tetragonal Ca2CoPd2As4 (I4/mmm, #139) was studied in PBE, where its maximum spin magnetic moment on a single atom equals 0.000 μ_B.
cubic Pb2TiMoO6 (Fm-3m, #225) was studied in PBEsol (remark: doubtful), where its maximum spin magnetic moment on a single atom equals 0.001 μ_B.
A-site-ordered perovskite CaCu3Cr4O12 was studied in PBE+U, where its maximum spin magnetic moment on a single atom equals 2.790 μ_B.
Within rev-vdW-DF2, monoclinic MnZnBr4 (P2/m, #10) is found to have a maximum spin magnetic moment on a single atom of 4.385 μ_B.
Within PBEsol, monoclinic CuMn2AsSe4 (Cm, #8) is found to have a maximum spin magnetic moment on a single atom of 3.890 μ_B.
Within LDA, tetragonal K2NiF4 (I4/mmm, #139) is found to have a maximum spin magnetic moment on a single atom of 1.510 μ_B. Measurements on it find an ordered moment of 2 μB (K2NiF4 type, for Ni).
Within r²SCAN, tolbachite (CuCl2) (C2/m, #12) (+4.5% shear strain between [100] and [010]) is found to have a maximum spin magnetic moment on a single atom of 0.562 μ_B. Measurements on CuCl2 (C2/m) find an ordered moment of 0.5 μB (for Cu, at 2 K, by neutron diffraction, on a powder).
Within PBE+U, trigonal CdMnS2 (P3m1, #156) (on the lattice of CdMnSe2) is found to have a maximum spin magnetic moment on a single atom of 4.486 μ_B.
Within PBE, orthorhombic Nb3IrNi2 (Pmma, #51) is found to have a maximum spin magnetic moment on a single atom of 0.000 μ_B.
Within PBEsol, MnS (I-4m2) (-1% biaxial strain in the (001) plane) is found to have a maximum spin magnetic moment on a single atom of 3.737 μ_B, a strain energy of 0.880 meV atom⁻¹ and an average of the two in-plane principal stresses (tension taken as positive) of -0.596 GPa. In experiments on unstrained MnS (α, Fm-3m), the ordered moment is 5 μB (for Mn, low temperature, neutron diffraction).
Within mBJ, rhombohedral Bi2AlFeO6 (R3, #146) (+3% uniaxial strain along [0001], other dimensions held) (remark: not the ground state) is found to have a maximum spin magnetic moment on a single atom of 4.118 μ_B.
Within PBE+U, orthorhombic BaGd2Ta2O9 (Aea2, #41) is found to have a maximum spin magnetic moment on a single atom of 6.840 μ_B.
Within PW91, TmHg (Pm-3m) is found to have a maximum spin magnetic moment on a single atom of 1.270 μ_B.
monoclinic BaSrNi3F10 (C2/m, #12) was studied in r²SCAN, where its maximum spin magnetic moment on a single atom equals 1.760 μ_B.
Within PBE, rhombohedral BiFeO3 (R3c, #161) (+3.6% biaxial strain in the (0001) plane, other dimensions held) is found to have a maximum spin magnetic moment on a single atom of 3.698 μ_B. Experimentally, unstrained BiFeO3 (R3c) has an ordered moment of 3.75 μB (for Fe).
Within r²SCAN, monoclinic ZnFe2Al2O7 (C2/c, #15) is found to have a maximum spin magnetic moment on a single atom of 4.060 μ_B.